Simulation summary

Heusler Co2MnGa (No. 225)
functional: optB86b-vdW
magnetic moment: 1.0 μB/atom
lab value: saturation moment per atom 1.012 μB (L21 full Heusler (Cu2MnAl type), magnetometry)